1. rubidium potassium niobium oxide (RbKNb2O6) [Pma2], 2/2 SL: MACE-MPA-0 (machine-learned potential) bulk modulus 42 GPa
2. KLaTiRuO6 [P4/mmm], 2 + 2 superlattice: MACE-MPA-0 (machine-learned potential) bulk modulus 172 GPa
3. zirconium hafnium palladium silicide (ZrHf2PdSi4) [Pm]: PET-OMat-S (machine-learned potential) bulk modulus 123 GPa
4. platinum diarsenide (PtAs2) [C2/c]: PBEsol bulk modulus 104 GPa; vs measured: PtAs2 (Pa-3): bulk modulus = 220 GPa (high-pressure equation of state)